{"compound": "tetragonal TaVPd₁₄", "space_group": "#123", "method": "DFT (r2SCAN)", "calculated energy gap [eV]": 0.00}
{"compound": "monoclinic Pd₂P₂O₇ (palladium pyrophosphate)", "space_group": "#15", "method": "GW (G₀W₀@r2SCAN)", "calculated energy gap [eV]": 2.96}
{"compound": "triclinic RbFeNpN₃", "space_group": "#2", "method": "hybrid DFT (HSE06)", "calculated energy gap [eV]": 1.68}
{"compound": "trigonal SrTiIrO₆", "space_group": "#149", "method": "hybrid DFT (HSE06)", "calculated energy gap [eV]": 2.10}
{"compound": "cubic CoRhZnAl", "space_group": "#216", "method": "DFT (r2SCAN)", "calculated energy gap [eV]": 0.00}
{"compound": "tetragonal Cu₂FeGeS₄", "space_group": "#82", "method": "DFT (r2SCAN)", "calculated energy gap [eV]": 0.64}
{"compound": "rhombohedral RbNa₂InBr₆", "space_group": "#146", "method": "hybrid DFT (HSE06)", "calculated energy gap [eV]": 3.94}
{"compound": "tetragonal Ba₃Sc₂O₅S", "space_group": "#123", "method": "hybrid DFT (HSE06)", "calculated energy gap [eV]": 3.83}
{"compound": "orthorhombic Y₆Ru₅Pd", "space_group": "#71", "method": "DFT (r2SCAN)", "calculated energy gap [eV]": 0.00}
{"compound": "trigonal AgBiTeO₆", "space_group": "#163", "method": "hybrid DFT (HSE06)", "calculated energy gap [eV]": 0.57}
{"compound": "2H-niobium disulfide", "method": "hybrid DFT (HSE06)", "calculated energy gap [eV]": 0.00, "lab value": "band gap 0 eV (2H, a metal, no gap)"}
{"compound": "WB2", "space_group": "Pmmn", "method": "DFT (r2SCAN)", "calculated energy gap [eV]": 0.00, "lab value": "WB2 (P63/mmc): band gap 0 eV (metallic, no gap)"}
{"compound": "Li3AgPu2S6", "space_group": "C2/m", "method": "hybrid DFT (HSE06)", "calculated energy gap [eV]": 1.04}
{"compound": "SrRh6Se8", "space_group": "R-3", "method": "hybrid DFT (HSE06)", "calculated energy gap [eV]": 0.00}
{"compound": "tetragonal AgSn₅Sb₄", "space_group": "#139", "method": "r2SCAN+rVV10", "calculated energy gap [eV]": 0.00}
{"compound": "monoclinic Pb(SeO₃)₂", "space_group": "#14", "method": "hybrid DFT (HSE06)", "calculated energy gap [eV]": 2.69}